GGA-PBEsol gives AlIrLa in P6̄2m, #189 a formation energy from the elements of -0.78 eV/atom.
GGA-PBEsol predicts that the point defect Mn_{Zr} in ZrGeO₄ (zirconium germanate) in C2/c, #15 (1 in 4) (remark: doubtful: it relaxed to a cell whose proportions differ from the given one's by over 8%) has a total spin moment ms of the cell of 3 Bohr magnetons and a maximum local spin moment of 2.822 Bohr magnetons.
rVV10 gives a two-dimensional crystal of ordered HfS₀.₅Te₁.₅ in C2/m, #12 (1 layer) an E_vac − EF of 4.88 eV.
TASK predicts that the (110) surface of Li2CaI4 in C2/m (8.6 Å film) has an E_vac − E_CBM of 1.40 eV.
r²SCAN predicts that the point defect Bi_{Sn} (site 1 of 2) in Sn₃CuPd₁₂ in P4/mmm, #123 (1 in 6) has a lattice parameter a of 4.003 Å, a unit-cell parameter c of 15.69 Å, an average nearest-neighbor distance at the 12-coordinate dopant site of 2.865 Å and a relative change in mean atomic volume of 0.923 %.
MS0 predicts that the point defect Pd_{Sc}⁰ in NiPd₂Sc in P4/mmm, #123 (32-atom cell, from the pure elements) (remark: doubtful: it includes the strain energy of another functional's geometry) has a ΔEf of 3.08 eV.
r²SCAN gives Zn₂CdSSe₂ in I4̄m2, #119 a lattice parameter a of 4.027 Å and a unit-cell parameter c of 17.37 Å.
PET-OMat-S (machine-learned potential) gives Pd₂Co₄Fe₂Mn in P3m1, #156 a formation energy from the elements of 0.09 eV/atom.
HSE predicts that a (010) slab of Al₂Ni₂CoTi in Cmmm, #65 (18.6 Å film) has a mean density of states in a window of roughly ±0.2 eV centred on EF of 0.281 states/eV per atom.
PBEsol+SOC predicts that the point defect Fe_{Mo} (site 3 of 4) in ordered MoS₀.₅Se₁.₅ in Pmm2, #25 (1 in 8) has a total spin moment ms of the cell of 2.002 Bohr magnetons, a maximum local spin moment of 1.916 Bohr magnetons and a maximum absolute local orbital moment of 0.018 Bohr magnetons.
MS0 gives the point defect Pt_{Au} (next to 4 Al, 1 Au and 5 Mn) in AlAu₃Mn₂ in P4mm, #99 (1 in 12) a mean density of states in a window of roughly ±0.4 eV centred on EF of 0.290 states/eV per atom, a spin polarisation near the Fermi level of -0.94 %, a total spin moment ms of the cell of 34.91 Bohr magnetons and a maximum local spin moment of 4.179 Bohr magnetons.
r²SCAN gives the point defect V_{Ti}⁰ (8-fold site) in NiMo₂Ti₃ in P4/mmm, #123 (24-atom cell) a mean density of states in a window of roughly ±0.4 eV centred on EF of 1.070 states/eV per atom.
HSE gives the point defect V_{P}⁰ (site 1 of 2) in K₂P₃ in Fddd, #70 (40-atom cell) a calculated electronic gap between occupied and empty levels of 0.863 eV, a total spin moment ms of the cell of 1 Bohr magnetons and a maximum local spin moment of 0.138 Bohr magnetons.
r²SCAN gives Co substituting for Pt in PtIn2 in Fm-3m (1 in 8) a lattice parameter a of 6.375 Å, an average nearest-neighbor distance at the 8-coordinate dopant site of 2.666 Å and a relative change in mean atomic volume of -1.377 %.
r²SCAN predicts that a (101̄1) slab of Bi₂Sn₄P in R3̄m, #166 (3.7 Å film) has a mean NN distance of 2.870 Å, a film thickness t from the outermost nuclear positions of 2.595 Å and a minimum nearest-neighbour distance of 2.729 Å.
GGA-PBEsol predicts that the point defect Br_{O} (next to 2 Ga and 1 Ta) in wolframite-type gallium tantalate (1 in 16) has a calculated maximum bandgap in the neighbourhood of the Fermi energy of 2.737 eV and a calculated electronic gap between occupied and empty levels of 0.000 eV. Experimentally, undoped GaTaO4 (P2/c) has a band gap of 4.61 eV (powder, diffuse reflectance).